Computed values

Calculations on BaCa5Mg4 [P4/mmm] with r2SCAN meta-GGA yield a real part of the dielectric function at 633 nm of -7.7 and an ε2 at 633 nm of 8.7.
With r2SCAN meta-GGA, we obtain for Sc3ZnGa3Ge2 [P-62m] a spectral reflectance R(λ) at 450 nm of 55 %, a spectral reflectance R(λ) at 550 nm of 53 %, a spectral reflectance R(λ) at 633 nm of 56 % and a spectral reflectance R(λ) at 650 nm of 57 %.
With r2SCAN meta-GGA, we obtain for Sr₂Ag₃AuGa₄ [P4̄m2] a Drude plasma energy ħΩ_p of 5.27 eV, a root mean square (RMS) electron velocity on the Fermi surface of 7.39 ×10⁵ m/s, an interconnect figure of merit ρλ of 13.6 ×10⁻¹⁶ Ω m², a minimum plasma frequency of 3.21 eV, a maximum Drude plasma frequency of 6.04 eV and a ρλ product along the best axis of 10.3 ×10⁻¹⁶ Ω m².
With r2SCAN meta-GGA, we obtain for ScPtCuAu [I4̄m2] a width of the photon-energy range with hyperbolic dispersion of 0.01 eV and a mean imaginary part of the interband dielectric function from 800 to 2500 nm of 17.
With r2SCAN meta-GGA, we obtain for SrGa2Si2 [P-3m1] an E_form of -0.27 eV atom⁻¹.
With r2SCAN+rVV10, we obtain for BaLaS2F [P4/nmm] a splitting of the top two valence bands of 0.00 eV.
With r2SCAN+rVV10, we obtain for Cs₂NaTlSb₂ [Ibam] an electron effective mass along a of 0.43 mₑ, an electron effective mass along [001] of 0.64 mₑ and an electron effective mass along b of 3.2 mₑ.
With r2SCAN+rVV10, we obtain for InGeS₃ [P3̄1m] a S 3p orbital occupancy per atom of 4.5 and a normalized first moment of the occupied S 3p projected density of states about the VBM of -2.51 eV.
With r2SCAN meta-GGA, we obtain for CaAu₂GaAl [I4̄m2] a spectral reflectance R(λ) at 450 nm of 59 %, a spectral reflectance R(λ) at 550 nm of 67 %, a spectral reflectance R(λ) at 633 nm of 70 % and a spectral reflectance R(λ) at 650 nm of 71 %.
With r2SCAN meta-GGA, we obtain for NiRhCuAl [F4̄3m] an ε2 at 0.5 eV excluding the intraband (Drude) term of 22, an ε2 at 0.75 eV excluding the intraband (Drude) term of 29, an ε2 at 1 eV excluding the intraband (Drude) term of 33, an ε2 at 1.25 eV excluding the intraband (Drude) term of 31, an ε2 at 1.5 eV excluding the intraband (Drude) term of 30 and an ε2 at 2 eV excluding the intraband (Drude) term of 19.
Calculations on Zr₂TiCu [P4/mmm] with r2SCAN meta-GGA yield a magnitude of the Ti quadrupole coupling constant of 3.07 MHz, a highest Ti NQR frequency of 0.659 MHz, a Vzz at the Cu nucleus of -2.56 ×10²¹ V/m², a (Vxx − Vyy)/Vzz at the Cu site of 0.00, a magnitude of the Cu quadrupole coupling constant of 13.6 MHz and a highest Cu NQR frequency of 6.81 MHz.
With r2SCAN meta-GGA, we obtain for LiAc₂InS₅ [Cmc2₁] an E_hull of 7 meV/atom, a cohesive energy (E_coh) of 4.77 eV atom⁻¹, a theoretical density of 5.72 g/cm^3 and a formation energy E_f calculated with spin–orbit coupling (SOC) of -1.902 eV atom⁻¹.
Calculations on Zr3CuO [Cmcm] with r2SCAN meta-GGA yield an average volume of zirconium atoms by Bader partitioning of 16.6 Å^3, an average volume of copper atoms by Bader partitioning of 21.7 Å^3 and an average volume of oxygen atoms by Bader partitioning of 10.6 Å^3.
Calculations on YMnGaO₅ [Pbam] with r2SCAN+U yield an E_hull of 0.0 meV/atom and a theoretical density of 5.59 g/cm^3.
With r2SCAN+rVV10, we obtain for Sr10As4O3 [I4/mmm] an E_form of -1.78 eV atom⁻¹.
Measurements on ScGa2 (Imma) find a volume of 18.06 Å³/atom (diffraction). With r2SCAN meta-GGA, we obtain for ScGa₂ [P6/mmm] a volume of 17.5 Å³ per atom.